DFT results

PET-OMat-S (machine-learned potential) gives Sn3SeTe2 (P-3m1) (with the lattice vectors of Pb3SeTe2) (remark: without LO-TO splitting) a top zone-centre optical mode of 123 cm^-1.
AM05 gives MgCdScN (P2/m) an average DOS within approximately ±0.4 eV of the Fermi level of 0.747 states/eV per atom.
DFT-LDA gives ordered La2Ni2GeAs0.5P0.5 (Imm2) ([010] axis strained uniaxially by +2.4%) an average DOS within approximately ±0.4 eV of the Fermi level of 0.752 states/eV per atom.
r2SCAN+D3(BJ) predicts that Pt3PdTe8 (R-3m) has an average DOS within approximately ±0.4 eV of the Fermi level of 0.320 states/eV per atom.
r2SCAN+D3(BJ) predicts that C12H10N2Te2 (P1) (remark: doubtful: the cell isn't fully relaxed) has a reciprocal of the direction-averaged inverse hole effective mass of 5.789 m0.
vdW-DF-cx gives inverse perovskite Sc3InN ([001] axis strained uniaxially by +1.5%) an average DOS within approximately ±0.2 eV of the Fermi level of 0.476 states/eV per atom, an E_strain of 2.525 meV/atom and a stress along the uniaxial loading direction (positive for tension) of 2.946 GPa.
HSE06 hybrid DFT gives Au2Cu3NiBi2 (Amm2) a volume per atom of 17.5 A^3/atom.
HSE06+BSE predicts that ScInO3 (P2/m) has a binding energy E_b of the lowest-energy direct exciton of 0.983 eV and a lowest bright exciton energy of 2.112 eV.
DFT (PBEsol) predicts that K2Zn2STeSe (Cm) has a volume per atom of 27.2 A^3/atom.
r2SCAN meta-GGA predicts that Heusler NbRu2Al has a cell length a of 6.155 Å, a volumetric mass density of 9.171 g cm⁻³ and a mean distance to the closest neighbouring atom of 2.665 Å. As measured, it has a = 6.135 Å (diffraction).
DFT (PBEsol) predicts that TaW6Co (P4/mmm) has a computed band-gap energy of 0.00 eV.
r2SCAN meta-GGA gives SbAs3S4Te2 (Cm) a reciprocal of the direction-averaged inverse hole effective mass of 0.710 m0.